DFT results

Compound & Symmetry & Method & Remark & E$_{form}$ [eV atom⁻¹] & lab value \\
\hline
AgCuIn4 & I422 & r2SCAN & doubtful: it includes the strain energy of another functional's geometry & 0.00 & - \\
ScNbS$_4$ & P2/m & PBE & doubtful: it includes the strain energy of another functional's geometry & -1.28 & - \\
ordered CdS$_{0.125}$Se$_{0.125}$Te$_{0.75}$ & Pmm2 & AM05 & doubtful: it includes the strain energy of another functional's geometry & -0.44 & - \\
PdPt$_3$Hg$_2$Te$_6$ & P$\bar{3}$m1 & PW91 & - & -0.26 & - \\
PtPdSi2 & Pmn21 & PET-OMAD-S (machine-learned potential) & - & -0.69 & - \\
In$_2$AlPAs$_2$ & P3m1 & MACE-MPA-0 (machine-learned potential) & - & -0.30 & - \\
Cd$_4$Ca$_4$As$_3$PCl$_4$ & P$\bar{6}$m2 & PET-OMat-S+D3(BJ) (machine-learned potential) & - & -1.13 & - \\
rock-salt CsCl & Fm-3m & PBEsol & - & -2.01 & CsCl (Pm-3m): formation enthalpy = -442.9 kJ/mol (compiled standard enthalpy) \\
NaBiTe$_2$ & R$\bar{3}$m & r2SCAN & doubtful: it includes the strain energy of another functional's geometry & -0.65 & - \\
Sn$_3$PbSeS$_3$ & P4/mmm & PBE & - & -0.42 & - \\
ordered CdSn$_{0.5}$Si$_{0.5}$O$_3$ & R3 & AM05 & - & -1.60 & - \\
ZnCd3Te4 & P-43m & PBEsol & - & -0.37 & - \\
NaLiSrGeS$_4$ & I$\bar{4}$ & PBEsol & - & -1.23 & - \\
ordered Mg$_{0.5}$Cd$_{0.5}$ZnGeO$_4$ & Imm2 & MACE-MPA-0 (machine-learned potential) & - & -1.79 & - \\
KAlTe$_2$ & I4/mcm & PBEsol & - & -0.76 & - \\
ordered In$_{0.5}$Al$_{0.5}$N & R$\bar{3}$m & SevenNet-0 (machine-learned potential) & - & -0.38 & - \\
NiCr$_2$Te$_4$ & C2/m & r2SCAN & doubtful: it includes the strain energy of another functional's geometry & -0.33 & - \\
TiSiO4 & P2 & PBEsol & - & -2.93 & - \\
ε-Au$_3$In & - & WC & doubtful: it includes the strain energy of another functional's geometry & -0.13 & - \\
1T-SnS$_2$ & - & optB88-vdW & - & -0.48 & formation enthalpy = -167 kJ/mol (298 K) \\
ScAlN2 & Cm & vdW-DF-cx & doubtful: it includes the strain energy of another functional's geometry & -1.92 & - \\
In$_2$PBr & Pmn2$_1$ & PET-OMat-S+D3(BJ) (machine-learned potential) & - & -0.36 & - \\
orthorhombic ZnGeN$_2$ & Pna2$_1$ & PBE & - & -0.18 & - \\
TaNb5C2N4 & Cm & PBEsol & doubtful: it includes the strain energy of another functional's geometry & -1.14 & - \\
TiSn$_3$S$_4$Se$_4$ & R3m & PBE+rVV10L & doubtful: it includes the strain energy of another functional's geometry & -0.57 & - \\
TiSnSe$_4$O$_{12}$ & P$\bar{1}$ & SevenNet-0 (machine-learned potential) & - & -1.33 & - \\
TiS2 & P-3m1 & PBE+D3(BJ) & - & -1.43 & formation enthalpy = -407 kJ/mol (powder, thermochemical tables of Kubaschewski et al.) \\
ordered In$_{0.5}$Ga$_{0.5}$Sb$_{0.5}$As$_{0.5}$ & R3m & SevenNet-0 (machine-learned potential) & - & -0.20 & - \\
Al$_4$N$_3$As & Amm2 & TPSS & doubtful: it includes the strain energy of another functional's geometry & -0.84 & - \\
B27 TiSi & - & PBEsol & - & -0.85 & formation enthalpy = -39.2 kcal/mol (298 K) \\
ordered Mg$_{0.5}$Cd$_{0.5}$Cu$_2$SiSe$_4$ & Pm & MACE-MPA-0 (machine-learned potential) & - & -0.47 & - \\
HfZr$_2$C$_3$ & Immm & r2SCAN & doubtful: it includes the strain energy of another functional's geometry & -1.10 & - \\